TiSnSSe3 (Pm, #6)
functional: r2SCAN+D3(BJ)
a-axis lattice constant: 6.038 Å
b-axis length: 3.630 Å
lattice constant c: 6.490 Å
conventional unit cell angle β: 91.01 degrees

TiVO4 (titanium vanadium oxide) (P-421m, #113), Bi substituting for vanadium, 1 in 4
functional: r2SCAN
a-axis lattice constant: 4.658 Å
lattice constant c: 6.010 Å
average distance from the dopant site to its 6 nearest neighbors: 2.246 Å
volume change per atom: 7.385 %

CaZn2P2 (calcium zinc phosphide) (C2/m, #12), Si substituting for P, under +1.5% of biaxial strain in the (11-20) plane, 12.5% Si
functional: PBEsol
a-axis lattice constant: 7.009 Å
b-axis length: 3.952 Å
lattice constant c: 6.833 Å
average distance from the dopant site to its 4 nearest neighbors: 2.437 Å
volume change per atom: -0.180 %

ordered PtGe0.5Si0.5 (Pmma, #51)
functional: PBE
a-axis lattice constant: 4.975 Å
b-axis length: 4.981 Å
lattice constant c: 5.049 Å
calculated density: 13.03 g/cm3
avg. NN distance r_NN: 2.501 Å
shortest interatomic distance: 2.497 Å

ScZrGa2Ge2 (scandium zirconium gallium germanide) (Amm2, #38)
functional: r2SCAN
a-axis lattice constant: 3.967 Å
b-axis length: 3.892 Å
lattice constant c: 13.90 Å
calculated density: 6.514 g/cm3
avg. NN distance r_NN: 2.792 Å
shortest interatomic distance: 2.779 Å

Fe-Co-Ni compound Fe4Co3Ni (P4/mmm, #123), Cu substituting for Co (site 1 of 2), 8.33% Cu
functional: PBE
a-axis lattice constant: 2.875 Å
lattice constant c: 11.18 Å
average distance from the dopant site to its 8 nearest neighbors: 2.490 Å
volume change per atom: 0.369 %

epsilon-Ag3Sn
functional: PBE
a-axis lattice constant: 4.877 Å
b-axis length: 6.058 Å
lattice constant c: 5.259 Å
observed: a = 4.78, b = 5.968, c = 5.184 Å (diffraction, on the paper's own axes)

ordered Sc0.5Ga0.5N (P3m1, #156)
functional: r2SCAN
a-axis lattice constant: 3.373 Å
lattice constant c: 5.266 Å
calculated density: 4.567 g/cm3
avg. NN distance r_NN: 1.990 Å
shortest interatomic distance: 1.946 Å

ordered In0.8Ga0.2As (Cm, #8)
functional: r2SCAN
a-axis lattice constant: 7.380 Å
b-axis length: 4.261 Å
lattice constant c: 17.58 Å

CrNiSe2 (chromium nickel selenide) (P-3m1, #164), N substituting for Se, 1 in 18
functional: PBEsol
a-axis lattice constant: 3.580 Å
lattice constant c: 5.505 Å
average distance from the dopant site to its 6 nearest neighbors: 2.352 Å
volume change per atom: -1.571 %

ordered Cd0.2Zn0.8Se (Cm, #8)
functional: PBEsol
a-axis lattice constant: 7.000 Å
b-axis length: 4.041 Å
lattice constant c: 16.78 Å

PtPd3Ni2Si3 (Amm2)
functional: PBEsol
a-axis lattice constant: 3.524 Å
b-axis length: 10.56 Å
lattice constant c: 6.274 Å
calculated density: 10.19 g/cm3
avg. NN distance r_NN: 2.356 Å
shortest interatomic distance: 2.300 Å

WMo3S5Se3 (Cm, #8), Re substituting for Mo (site 1 of 3), 1 in 6
functional: PBE+D3(BJ)
a-axis lattice constant: 25.27 Å
b-axis length: 3.182 Å
lattice constant c: 5.508 Å
average distance from the dopant site to its 6 nearest neighbors: 2.458 Å
volume change per atom: -1.106 %

ordered Hf0.25Zr0.75N (Pm-3m, #221), B substituting for N (next to 6 Zr), 1 in 16
functional: PBEsol
a-axis lattice constant: 4.557 Å
average distance from the dopant site to its 6 nearest neighbors: 2.288 Å
volume change per atom: 1.194 %

NiO (nickel(II) oxide), two-dimensional crystal
functional: PBE
a-axis lattice constant: 3.832 Å
avg. NN distance r_NN: 1.916 Å
thickness between the outermost atoms: 0.032 Å
mean Ni–neighbor distance (4 nearest neighbors): 1.916 Å

scheelite calcium tungstate
functional: PBE
a-axis lattice constant: 5.314 Å
lattice constant c: 11.52 Å
observed: a = 5.245, c = 11.381 Å (298 K, diffraction)

TiMoC2 (titanium molybdenum carbide) (R-3m, #166)
functional: r2SCAN
a-axis lattice constant: 3.055 Å
lattice constant c: 15.15 Å
calculated density: 6.827 g/cm3
avg. NN distance r_NN: 2.164 Å
shortest interatomic distance: 2.159 Å

Pt3TeSe5, two-dimensional crystal
functional: PBEsol
a-axis lattice constant: 6.478 Å
b-axis length: 11.23 Å
avg. NN distance r_NN: 2.517 Å
thickness between the outermost atoms: 2.736 Å
mean Te–neighbor distance (3 nearest neighbors): 2.623 Å

1T-platinum disulfide
functional: rev-vdW-DF2
a-axis lattice constant: 3.587 Å
lattice constant c: 4.882 Å
calculated density: 7.912 g/cm3
avg. NN distance r_NN: 2.404 Å
avg. interlayer spacing: 4.882 Å
observed: a = 3.54, c = 5.02 Å (CdI2 type (C6)), density = 7.85 g/cm³ (hexagonal, 298 K)

SbNbTe4 (P2/m)
functional: PBEsol
a-axis lattice constant: 6.241 Å
b-axis length: 3.806 Å
lattice constant c: 7.408 Å

Pt-Ni compound PtNi7 (C2/m, #12), Pd substituting for Ni (site 4 of 4), 7.14% Pd
functional: PBEsol
a-axis lattice constant: 8.735 Å
b-axis length: 5.043 Å
lattice constant c: 4.359 Å
average distance from the dopant site to its 12 nearest neighbors: 2.560 Å
volume change per atom: 2.398 %

GeSi3 (R3m)
functional: PBE
a-axis lattice constant: 3.919 Å
lattice constant c: 19.19 Å
calculated density: 3.061 g/cm3
avg. NN distance r_NN: 2.383 Å
minimum pair distance r_min (H atoms omitted): 2.367 Å

GeHfO4 (P63mc, #186)
functional: PBE
a-axis lattice constant: 6.020 Å
lattice constant c: 9.818 Å

α-chromium, substitutional Ti, 6.25% Ti
functional: PBEsol
a-axis lattice constant: 2.833 Å
average distance from the dopant site to its 8 nearest neighbors: 2.483 Å
volume change per atom: 1.937 %